compound & space group & case & functional & result & experiment \\
\hline
NiTe2O5 & Pnma, no. 62 & - & r2SCAN+U & largest atom-resolved magnetic moment 1.70 μB; magnetization 0.00 T; energy change from FM to the most stable non-FM ordering -4 meV per magnetic atom & - \\
MoPt & P4/mmm, no. 123 & - & DFT (r2SCAN) & largest atom-resolved magnetic moment 0.56 μB; magnetization 0.00 T; modulus of the electron spin polarization P(EF) 0.00 %; energy change from FM to the most stable non-FM ordering -10 meV per magnetic atom & - \\
FeCo7 & Im-3m, no. 229 & - & revTPSS & volume 10.7 Å^3/atom & - \\
thortveitite-type Zn2V2O7 & - & - & hybrid DFT (HSE06) & computed band gap 3.58 eV & - \\
YCo2B2C & I4/mmm & - & DFT (r2SCAN) & volume 10.7 Å^3/atom & - \\
SnGeO4 & Cmmm, no. 65 & - & Boltzmann equation in r2SCAN & fraction of the phonon thermal conductivity carried by interband tunneling at 300 K (r2SCAN BTE) 0.85 %; κph anisotropy ratio (max/min, 300 K, r2SCAN-BTE) 1.50; 300 K lattice thermal conductivity (LTC) in the lowest-κ direction from r2SCAN Boltzmann transport calculations 25.81 W m-1 K-1; ⟨Γ/ω⟩ (phonon BTE, r2SCAN, 300 K) 1.06 %; BTE-calculated mean phonon thermal conductivity κph at 300 K using the r²SCAN functional 33.30 W m-1 K-1 & - \\
AgZn2InTe4 & I-42m, no. 121 & - & PBEsol, with HSE06's band energies & n-type weighted mobility μn(md*/m0)^(3/2) 72 cm2/V·s; electron mobility μn parallel to c (tetragonal, trigonal or hexagonal symmetry) 1900 cm2/V·s & - \\
TaV4Tc3 (110) surface & Im-3m, no. 229 & - & DFT (r2SCAN) & surface energy γ 3.05 J m⁻² & - \\
Li5NbO5 & C2/m, no. 12 & - & hybrid DFT (HSE06) & lattice thermal conductivity κa at 300 K (Boltzmann transport, HSE06 hybrid functional) 2.31 W m-1 K-1; phononic thermal conductivity κph parallel to the crystallographic b axis at 300 K from the BTE at the HSE06 level 5.30 W m-1 K-1; HSE06 lattice thermal conductivity κ_lat in the c direction at 300 K from the phonon Boltzmann equation 2.52 W m-1 K-1; MFP below which phonons contribute 50% of κ_lat at 300 K (HSE06, BTE) 5.5 nm; average isotopically pure lattice thermal conductivity at 300 K (BTE, HSE06) 3.40 W m-1 K-1; fractional four-phonon scattering rate Γ4/Γ_tot of heat-carrying phonons at 300 K from the HSE06 Boltzmann transport equation (BTE) 19.2 % & - \\
Sc4Cd3Zn & P4/mmm, no. 123 & - & Meep, on r2SCAN & extinction ratio of the wire-grid polariser at a wavelength of 193 nm 11.1 dB; wire grid polarizer transmission (193 nm) 30 % & - \\
NiTaO3 & P-1, no. 2 & - & Boltzmann equation in r2SCAN+U & proportion of κ_lat carried by intermode tunnelling at 300 K calculated with r2SCAN+U 8.79 %; average frequency-normalised phonon broadening at 300 K at the r2SCAN+U level 3.1 % & - \\
LiBa2Sn6 & P-3m1, no. 164 & - & DFT-PBEsol & shear modulus 19 GPa; E 48 GPa & - \\
CsYZnTe3 & Cmcm, no. 63 & - & hybrid DFT (HSE06) & lattice thermal conductivity κa at 300 K (Boltzmann transport, HSE06 hybrid functional) 1.36 W m-1 K-1; phononic thermal conductivity κph parallel to the crystallographic b axis at 300 K from the BTE at the HSE06 level 0.32 W m-1 K-1; HSE06 lattice thermal conductivity κ_lat in the c direction at 300 K from the phonon Boltzmann equation 0.83 W m-1 K-1; MFP below which phonons contribute 50% of κ_lat at 300 K (HSE06, BTE) 7.8 nm; average isotopically pure lattice thermal conductivity at 300 K (BTE, HSE06) 0.84 W m-1 K-1; fractional four-phonon scattering rate Γ4/Γ_tot of heat-carrying phonons at 300 K from the HSE06 Boltzmann transport equation (BTE) 16.0 % & - \\
wurtzite InAs & P63mc, no. 186 & - & G0W0 from r2SCAN (with r2SCAN's spin-orbit coupling added) & computed direct bandgap Eg,dir (G0W0 with SOC) 0.52 eV; computed ΔEg (direct minus fundamental, SOC-corrected G0W0) 0.00 eV & - \\
palmierite-type Sr3V2O8 & - & - & hybrid DFT (HSE06) & formation energy from the elements -2.95 eV atom⁻¹ & - \\
hafnon (HfSiO4) & - & temperature: 300, grain: 20 & DFT-PBEsol & phonon thermal conductivity κph in the best heat-conducting direction at 300 K (Boltzmann transport, PBEsol functional) 20.94 W m-1 K-1; κl,avg (300 K, isotopically pure, BTE, PBEsol) 19.60 W m-1 K-1; τ_4ph⁻¹/τ_tot⁻¹ of heat-carrying modes (300 K, BTE, PBEsol) 3.4 %; MFP above which phonons contribute half of κL at 300 K from the Boltzmann transport equation with PBEsol 88.0 nm; lattice thermal conductivity along the a axis at 300 K from the Boltzmann transport equation with the PBEsol functional 18.75 W m-1 K-1; b-axis lattice thermal conductivity κ_lat at 300 K (PBEsol, phonon BTE) 18.75 W m-1 K-1 & thermal conductivity 11 W/(m K) (polycrystal, 295 K) \\